IrPd<sub>2</sub>PtSi<sub>4</sub> (Pm, No. 6), neutral interstitial O (O<sub>i</sub>), 32-atom simulation cell, with respect to the elemental phases; vdW-DF2 (remark: doubtful: it includes the strain energy of another functional's geometry); formation enthalpy: -0.52 eV
cubic AgCl<sub>6</sub>Cs<sub>2</sub>In; PET-OMat-S+D3(BJ) (machine-learned potential); average volume per atom: 29.0 Å³ per atom [measured: volume 28.68 Å³/atom (213 K, diffraction)]
Ga3As2Sb (Imm2), (010) surface, 18.5 Å film; PBEsol+D3(BJ); VBM depth below vacuum: 4.50 eV
B<sub>2</sub>InO<sub>6</sub>V (R-3, No. 148); revPBE; maximum atom-resolved spin moment: 1.842 Bohr magnetons
YScAl3N5 (Imm2); GGA-PBEsol; effective mass of electrons: 0.36 m_0
AgCuIn<sub>4</sub> (I422, No. 97); MACE-MPA-0 (machine-learned potential); lowest optical-branch frequency at the BZ center (negative for an imaginary mode): 50.50 cm⁻¹
NiO<sub>4</sub>W (P2/c, No. 13); SevenNet-0 (machine-learned potential); average volume per atom: 11.2 Å³ per atom [measured: volume 10.65 Å³/atom (diffraction)]
AlIn<sub>2</sub>N<sub>4</sub>Sc (Pmmm, No. 47); MACE-MPA-0 (machine-learned potential); bulk modulus K: 192 GPa
CHfN<sub>2</sub>Zr<sub>2</sub> (P-3m1, No. 164), substitutional Si impurity at the C site (SiC), 1-in-4 replacement; MACE-MPA-0 (machine-learned potential); substitution energy E<sub>sub</sub>: 3.37 eV
WSSe (P3m1), neutral S-on-Se antisite (site 4 of 4), 36-atom cell, from the pure elements; PET-MAD-S 1.6 (machine-learned potential) (remark: doubtful: it includes the strain energy of another functional's geometry); formation enthalpy: -0.63 eV
HfN<sub>3</sub>Ti<sub>2</sub> (C2/c, No. 15); MACE-MPA-0 (machine-learned potential); average volume per atom: 10.4 Å³ per atom
mitrofanovite Pt<sub>3</sub>Te<sub>4</sub>; GGA-PBE; unit-cell parameter a: 4.045 Å; lattice parameter c: 36.62 Å; density: 10.52 g/cm³; mean nearest-neighbour distance: 2.668 Å; shortest interatomic distance: 2.635 Å [measured: a = 3.987, c = 35.361 Å (powder X-ray diffraction)]